First-principles data

tetragonal Pt3Ni2Ag (space group P4/mmm, no. 123) / vdW-DF-C09 / net magnetic moment μ: 0.3 μ_B/atom
In3Al2P4Sb (space group R3m) / DFT (PBEsol) / S-wave velocity of the polycrystalline material: 2.801 km/s / Debye temperature derived from elastic moduli: 317.6 K
orthorhombic PdSe2 (space group Pbca, no. 61), under uniaxial strain of +2% in the [100] direction / optPBE-vdW / V/N: 21 Å3/atom; vs expt.: unstrained PdSe2 (Pbca): volume 21.20 Å³/atom (diffraction)
trigonal ZrPt3S8 (space group P-3m1, no. 164), lattice parameters set to Hf3ZrS8 values / rVV10 (remark: without LO-TO splitting) / highest-frequency Γ mode without LO–TO splitting: 312 cm^-1
MgHgTe2 (space group Pmn21) / r2SCAN+SOC / hole effective mass (harmonic mean over directions): 0.191 m0
chalcopyrite AgAlS2 (space group I-42d), -1.2% biaxial strain in the (001) plane / DD-PBE0 / calculated minimum direct energy gap: 3.240 eV; vs expt.: unstrained AgAlS2 (chalcopyrite, I-42d): band gap 3.13 eV
tetragonal Li2ZnGeSe4 (space group I-42m, no. 121) / r2SCAN+SOC / V/N: 23 Å3/atom; vs expt.: Li2ZnGeSe4 (Pc): volume 23.15 Å³/atom (296 K, diffraction)
orthorhombic LuHgOS (space group Cmme, no. 67) / hybrid DFT (HSE06) / calculated band gap: 0.0 eV